SrAgSCl [P4/nmm]
functional: PBE0
calculated band gap: 2.90 eV

arsenic monoxide [P-1]
functional: rVV10
calculated band gap: 0.00 eV

Sr-Ir-Cu-Zn compound SrIrCuZn [R3m], uniaxially strained by -1.5% along [1-100]
functional: HSE06
calculated band gap: 0.00 eV

Ti6Al3CN2 [C2/m], on the lattice of Hf6Al3CN2
functional: HSE12s
calculated band gap: 0.00 eV

delafossite silver aluminate [R-3m], (0001)-plane biaxial strain: -0.8%
functional: r²SCAN
calculated band gap: 1.85 eV
observed: unstrained AgAlO2 (R-3m): optical gap 3.6 eV (powder, diffuse reflectance)

Cs2YbCl4 (cesium ytterbium chloride) [I4/mmm]
functional: M06-HF
remark: 4f levels left out
calculated band gap: 10.68 eV

SrIrRhSe6 (strontium iridium rhodium selenide) [P312]
functional: HSE06
calculated band gap: 0.00 eV

Co-Au-Cu compound Co2AuCu [P4/mmm]
functional: HSE06
calculated band gap: 0.00 eV